First-principles data

BiCa4Te2Br (Cccm, #66) by r2SCAN+D4 -> calculated band gap 0.7 eV
W4VTa3 (P4/mmm, #123), (110) surface, 11.2 Å thick film by DFT-r2SCAN -> calculated band gap 0.0 eV
VScB4 (P6/mmm, #191) by HSE12 -> calculated band gap 0.0 eV
NiVBaP2 (I-4m2, #119), (100) surface, 5.8 Å thick film by DFT-HSE06 -> calculated band gap 0.0 eV
Y5AuTe4 (I4/m), (001) surface, 12.1 Å film by HSEsol -> calculated band gap 0.0 eV
Cu2YMg2Ge2 (R-3m, #166), (11-20) surface, 6.3 Å thick film by DFT-HSE06 -> calculated band gap 0.0 eV
Ca4PtAu (P4/mmm) by DFT-HSE06 -> calculated band gap 0.0 eV
La2Mg (P4/mmm, #123), (110) surface, 10.6 Å thick film by HSEsol -> calculated band gap 0.0 eV
GaB3N3P (P3m1, #156) by rev-vdW-DF2 -> calculated band gap 0.8 eV
Zn2Hg2CdSe5 (Imm2, #44), (010) surface, 6.3 Å thick film by DFT-HSE06 -> calculated band gap 1.7 eV
Ag4RuY5 (P4/mmm, #123), (110) surface, 9.9 Å thick film by DFT-HSE06 -> calculated band gap 0.0 eV
SnPbS2 (C2/m, #12) by HISS+SOC (remark: doubtful: the gap is so narrow that the bands may be crossed or inverted) -> calculated band gap 0.1 eV; vs observed: SnPbS2 (Pnma): optical gap 1.05 eV
Sn2Pb2Se3Te (Amm2, #38) by DFT (LDA) (remark: doubtful: the gap is so narrow that the bands may be crossed or inverted) -> calculated band gap 0.1 eV
Pb2SeTe (I41/amd, #141), (100) surface, 9.4 Å thick film by DFT-HSE06 -> calculated band gap 1.0 eV; vs observed: bulk PbSe0.5Te0.5 (alloy, Fm-3m): band gap 0.3 eV (300 K, optical gap)
Pd6Sb2P (P-62m) by SCAN+rVV10 -> calculated band gap 0.0 eV
Pt2NbTaSi2 (Pmn21, #31) by DFT-PBEsol -> calculated band gap 0.0 eV
GeTe (R-3m, #166), two-dimensional (2D) nanosheet, 4L by MS1 -> calculated band gap 0.0 eV; vs observed: bulk GeTe (R3m): optical gap 0.5 eV
PbFCl-type NdSF, (100) surface, 3.9 Å thick film by HSE12 -> calculated band gap 4.6 eV; vs observed: bulk NdSF (tetragonal, PbFCl type, P4/nmm): optical gap 2.6 eV (diffuse reflectance)
CdSn2Te3 (Fmmm, #69) by HISS -> calculated band gap 0.0 eV
NiSr2F6 (P-3m1, #164) by LDA+U -> calculated band gap 4.5 eV
Al10Ga2AsP7Sb4 (Cm, #8) by optPBE-vdW -> calculated band gap 0.0 eV
ScTe (P63/mmc) by DFT (LDA) -> calculated band gap 0.0 eV
Al5Rh4Ta (P4/mmm, #123), (110) surface, 4.2 Å thick film by DFT-r2SCAN -> calculated band gap 0.0 eV
In3Al2Sb5 (I-4m2), (100) surface, 4.5 Å film by DFT-HSE06 -> calculated band gap 1.6 eV
TiZrHf2Te8 (C2/m, #12), two-dimensional (2D) nanosheet, 1 layer thick by N12 -> calculated band gap 0.0 eV
AuZr (P4/nmm, #129), (001) surface, 12.6 Å thick film by DFT-r2SCAN -> calculated band gap 0.0 eV
Sc6IrRh3Cu2 (Cm) by DFT-r2SCAN -> calculated band gap 0.0 eV
B2NP (Pmc21, #26), (110) surface, 12.5 Å thick film by DFT-PBEsol -> calculated band gap 0.8 eV
Sc2Sb (P4/nmm), (101) surface, 11.0 Å film by DFT (LDA) -> calculated band gap 0.0 eV
Ca3Mg4Y2 (P-3m1), (10-11) surface, 12.9 Å film by DFT-r2SCAN -> calculated band gap 0.0 eV
LaSe2 (Immm, #71), (100) surface, 4.3 Å thick film by DFT-PBEsol -> calculated band gap 1.4 eV; vs observed: LaSe2 (P21/c): band gap 1.06 eV (film, optical transmission)
PtSrTeO6 (P312, #149), (11-20) surface, 7.9 Å thick film by DFT-PBEsol -> calculated band gap 0.4 eV